DFT results

Heusler ScPd2In [Fm-3m]
functional: DFT (LDA)
mean density of states in a window of roughly ±0.2 eV centred on EF: 0.488 states/eV per atom
mean magnitude of the group velocity on the Fermi surface: 6.415 10⁵ m/s

KLaTe2 [R-3m]
functional: DFT-PBEsol
lattice parameter along the a axis: 4.645 Å
cell length c: 24.20 Å
mass density: 4.774 g cm⁻³
average nearest-neighbor distance ⟨dNN⟩: 3.284 Å
observed: a = 4.66, c = 24.41 Å

sphalerite ZnTe, +1.6% biaxial strain in the (001) plane
functional: revPBE
cell volume per atom: 30.9 Å³ per atom
observed: unstrained ZnTe (F-43m): volume 28.22 Å³/atom (diffraction)

dhcp La [No. 194]
functional: DFT-PBEsol
remark: without LO-TO splitting
highest phonon wavenumber at q = 0 (without LO–TO splitting): 74 1/cm

löllingite (FeAs2), +3% uniaxial strain along [100], other dimensions held
functional: PET-MAD-S 1.6 (machine-learned potential)
energy difference ΔE with respect to the unstrained lattice: 12.58 meV/atom
stress along the uniaxial loading direction (positive for tension): 8.859 GPa

rock-salt LaP [Fm-3m]
functional: DFT-PBEsol
B0: 78 GPa
observed: bulk modulus 67 GPa

TiWAl6 [P4/mmm]
functional: DFT-r2SCAN
remark: without LO-TO splitting
highest phonon wavenumber at q = 0 (without LO–TO splitting): 382 1/cm

Zn2TlY3 [No. 164]
functional: DFT-PBEsol
cell volume per atom: 23.4 Å³ per atom

Al3Pt2 [No. 164], +1.5% biaxial strain in the (0001) plane
functional: DFT-PBEsol
ab-plane electron-phonon resistivity at 300 K: 5.693 micro-ohm cm
phonon-limited electrical resistivity ρc at 300 K: 9.728 micro-ohm cm
λe-ph: 0.176
electronic MFP λe (T = 300 K): 27.17 nm

TaWSi [No. 46], on the lattice of HfTaSi
functional: DFT-PBEsol
λe-ph: 0.966
electronic MFP λe (T = 300 K): 1.847 nm

CuKTe [No. 129]
functional: DFT (LDA)
lowest optical-branch frequency at the BZ center (negative for an imaginary mode): -47.12 1/cm

ordered Hf0.5Ti0.5Ge [No. 123]
functional: DFT-r2SCAN
theoretical band-gap energy: 0.00 eV

ordered Ge0.5Si0.5O2 [No. 82]
functional: LAK
electron effective mass: 0.51 m0

ScF3 [No. 221]
functional: DFT-r2SCAN
remark: doubtful
electron effective mass: 1.65 m0

RbO3F [No. 160]
functional: WC
E_form: -0.49 eV atom⁻¹

Al2BP3 [No. 156], -0.8% biaxial strain in the (0001) plane
functional: PET-OMat-S (machine-learned potential)
cell volume per atom: 17.6 Å³ per atom

NaTlO2 [R-3m]
functional: PET-OMAD-S (machine-learned potential)
modulus of rigidity (Hill average): 38.99 GPa
Young's modulus (Voigt–Reuss–Hill average): 100.2 GPa
second-order elastic constant C11: 160.0 GPa
second-order elastic constant C12: 69.54 GPa
second-order elastic constant C13: 38.42 GPa
second-order elastic constant C33: 109.3 GPa

ordered Hf0.5Zr0.5TiN [No. 38]
functional: DFT-PBE
remark: doubtful: it includes the strain energy of another functional's geometry
E_form: -1.40 eV atom⁻¹

Y2C [No. 166]
functional: PET-OMat-S (machine-learned potential)
lowest optical-branch frequency at the BZ center (negative for an imaginary mode): 130.0 1/cm

chalcopyrite ZnGeP2
functional: revTPSS
remark: doubtful: it includes the strain energy of another functional's geometry
E_form: -0.15 eV atom⁻¹
observed: formation enthalpy -96.7 kJ/mol

PtRh [No. 123]
functional: DFT-PBE
mean density of states in a window of roughly ±0.4 eV centred on EF: 1.671 states/eV per atom
ΔH_mix from the Fm-3m end members Pt and Rh: -5.588 meV/atom

MgCu2S2 [I4/mmm]
functional: DFT-PBEsol
mean density of states in a window of roughly ±0.2 eV centred on EF: 0.030 states/eV per atom

AuLaGe [No. 186], +0.75% biaxial strain in the (0001) plane
functional: DFT-PBEsol
cell volume per atom: 23.1 Å³ per atom
observed: unstrained AuLaGe (P63mc): volume 23.45 Å³/atom (diffraction)

PdRb2F6 [No. 225]
functional: DFT-r2SCAN
cell volume per atom: 17.2 Å³ per atom
observed: volume 17.48 Å³/atom (diffraction)